First-principles data

1. In2Ga3As5 (Imm2), -2.4% biaxial strain in the (001) plane, other dimensions held: LDA energy relative to the unstrained structure 13.72 meV per atom, ⟨σ_∥⟩ (tension positive) -3.999 GPa
2. cubic perovskite cesium lead bromide: HSE06@PBE calculated bandgap 2.39 eV
3. ordered Mg0.5Zn0.5O (P3m1), +3% biaxial strain in the (11-20) plane: GGA-PBEsol ε_zz (z normal to the (11-20) plane) -2.844 %
4. MnPtAgPb (F-43m): GGA-PBEsol volume 17.8 A^3/atom
5. ordered Ge0.2Si0.8C (I-4m2), -2.4% uniaxial strain along [110]: GFN1-xTB (tight binding) direction-averaged hole mass m_h (harmonic mean) 0.712 m₀, energy relative to the unstrained structure 4.884 meV per atom, uniaxial stress (+ tensile, − compressive) -5.594 GPa
6. antimony telluride (R-3m): PET-OMat-S+D3(BJ) (machine-learned potential) (remark: without LO-TO splitting) highest phonon wavenumber at q = 0 (without LO–TO splitting) 160 cm-1 [measured: highest zone-centre phonon = 165 cm⁻¹ (rhombohedral, Raman spectroscopy)]
7. ordered Sc0.6In0.4N (R-3m): GGA-PBEsol volume 11.7 A^3/atom
8. hexagonal gallium nitride, at 5 GPa: GW (G0W0 from PBE) calculated bandgap 3.07 eV [measured: GaN (P63mc) at ambient pressure: band gap = 3.4 eV (bulk)]
9. fcc copper: LDA volume 10.9 A^3/atom [measured: volume = 11.81 Å³/atom (diffraction)]
10. Ba3ZrOsO7 (I4mm): SevenNet-0 (machine-learned potential) (remark: without LO-TO splitting) highest phonon wavenumber at q = 0 (without LO–TO splitting) 623 cm-1
11. Zn3P2O8 (C2/c), +2.4% uniaxial strain along [010]: GGA-PBE unit cell dimension a 8.276 Å, lattice parameter b 5.799 Å, cell parameter along the c axis 15.42 Å, theoretical density 3.574 g/cm^3, average distance from each atom to its closest neighbor 1.638 Å, distance from zinc to the closest atom in its first coordination shell 1.923 Å [measured: Zn3P2O8 (C2/c): a = 8.14, b = 5.63, c = 15.04 Å (on the paper's own axes); unstrained Zn3P2O8 (monoclinic, C2/c): density = 3.83 g/cm³]
12. wurtzite mercury telluride: Stillinger-Weber (force field) Hill-averaged shear modulus G_H 14.44 GPa, polycrystalline Young's modulus (Hill) 38.89 GPa, single-crystal elastic constant C11 62.66 GPa, single-crystal elastic constant C12 33.64 GPa, single-crystal elastic constant C13 30.60 GPa, single-crystal elastic constant C33 65.70 GPa [measured: HgTe (F-43m): shear modulus = 14.7 GPa, Young's modulus = 39.4 GPa (290 K, Hill average from single-crystal stiffnesses)]
13. 1T-hafnium disulfide, +3.38% shear strain between [1-100] and [0001]: PBE+D3(BJ) calculated E_g^dir 1.745 eV
14. Zn4GeSiO8 (I-4): GGA-PBEsol conduction-band effective mass 0.28 m₀
15. Mg5Co9P7 (P-6), -1% uniaxial strain along [0001]: GGA-PBE density of electronic states g(E) within roughly 0.4 eV on either side of the Fermi level 0.676 states/eV per atom, energy relative to the unstrained structure 0.543 meV per atom, uniaxial stress (+ tensile, − compressive) -1.580 GPa
16. InGa2NAs2 (P3m1): SevenNet-l3i5 (machine-learned potential) volume 21.1 A^3/atom
17. InAlN2 (I-42d), +3.6% biaxial strain in the (001) plane, other dimensions held: MS2 calculated bandgap 1.13 eV [measured: Al0.5In0.5N (alloy, wurtzite, P63mc): optical gap = 2.56 eV (film, sputtered on sapphire, degenerate n-type 10^20-10^21 cm-3, Burstein-Moss shifted)]
18. MnPtNi2 (Pmm2), +1% biaxial strain in the (001) plane: SevenNet-0 (machine-learned potential) (remark: doubtful: this method may have relaxed the cell to another structure than the given one) volume 12.6 A^3/atom
19. Nb2CN (P4/nmm): r²SCAN volume 11.0 A^3/atom
20. W3S5Se (Cm), +3% biaxial strain in the (001) plane: r2SCAN+D3(BJ)-ATM (remark: doubtful) mean clamped-ion dielectric constant 11.49, direction-averaged n(0) 3.389
21. In2GaYN4 (Pm), -1% uniaxial strain along [001]: GGA-PBEsol calculated E_g^dir 0.774 eV
22. ordered Hf0.25Ti0.75Si2 (C222): SevenNet-l3i5 (machine-learned potential) enthalpy of formation -0.57 eV/atom
23. MgGeN2 (P3m1), -0.5% biaxial strain in the (0001) plane: PET-MAD-S 1.6 (machine-learned potential) lowest optical phonon frequency at Γ (imaginary shown as negative) 170.7 cm-1
24. Mn2NiAuSb2 (R3m): GGA-PBEsol magnetic moment 1.48 μ_B/atom
25. Ti3Pt3Ge2Si (I-4m2), +1.5% biaxial strain in the (001) plane: GGA-PBE (remark: doubtful) conduction-band effective mass 0.54 m₀
26. MgAuAl (F-43m): MACE-MPA-0 (machine-learned potential) enthalpy of formation -0.41 eV/atom
27. rutile hafnium oxide: GGA-PBE theoretical density 9.075 g/cm^3, average distance from each atom to its closest neighbor 2.104 Å, unit cell dimension a 4.876 Å, cell parameter along the c axis 3.240 Å, closest interatomic contact involving hafnium 2.104 Å [measured: HfO2 (phase not stated): density = 10.2 g/cm³]
28. BiAlO3 (R3m), +0.75% uniaxial strain along [11-20]: PET-OMat-S (machine-learned potential) energy relative to the unstrained structure 0.033 meV per atom, uniaxial stress (+ tensile, − compressive) -0.530 GPa
29. Pb3S2Se (P-3m1): RPBE calculated bandgap 0.36 eV
30. HfSiC2 (P3m1): PET-OMat-S (machine-learned potential) bulk modulus 164 GPa
31. rhombohedral Al4C3 (R-3m), +3% biaxial strain in the (0001) plane: PBE0 calculated bandgap 2.80 eV [measured: unstrained Al4C3 (R-3m): band gap = 3.0 eV (approximate value)]
32. Pt7Ni (P2/m): GGA-PBEsol density of electronic states g(E) within roughly 0.2 eV on either side of the Fermi level 1.696 states/eV per atom, spin polarization around the Fermi energy -20.78 %, largest local magnetic moment (spin contribution) 0.761 Bohr magnetons